DFT results

r²SCAN run on Ca₄Ir₂Pt₂C₃N (#69) finished: volume per atom = 17.4 Å³ per atom
HSE06 run on TiCuAl2 (R3m) finished: volume per atom = 15.0 Å³ per atom
SCAN run on Al₂B₃N₅ (#119), at a pressure of 2.5 GPa finished: volume per atom = 7.5 Å³ per atom
PET-OMAD-S (machine-learned potential) run on ordered Mg₀.₅Zn₀.₅O (#129) finished: volume per atom = 9.5 Å³ per atom
PET-OMat-S (machine-learned potential) run on hawleyite (CdS), +1.6% axial strain in the [111] direction finished: volume per atom = 26.3 Å³ per atom; vs lab value: unstrained CdS (F-43m): volume 24.81 Å³/atom (diffraction)
MACE-MPA-0+D3(BJ) (machine-learned potential) run on Li2ThBr6 (P-31m) finished: volume per atom = 29.2 Å³ per atom
LDA run on CdV₄GaC₂ (#187) finished: volume per atom = 12.0 Å³ per atom
LDA run on ZrTiPbS₂ (#63) finished: volume per atom = 19.7 Å³ per atom